Calculated properties

| formula | system | measured | functional | remark | highest Γ-point phonon frequency [cm^-1] |
|---|---|---|---|---|---|
| periclase (MgO) | at p = 3 GPa | MgO (rocksalt, Fm-3m) at ambient pressure: highest zone-centre phonon = 396.5 cm⁻¹ (single crystal, 295 K, infrared reflectance) | PBEsol | without LO-TO splitting | 403 |
| rock-salt CaS | under biaxial strain of +1.6% in the (111) plane | unstrained CaS (Fm-3m): highest zone-centre phonon = 229 cm⁻¹ (single crystal, infrared reflection) | PBEsol | without LO-TO splitting | 221 |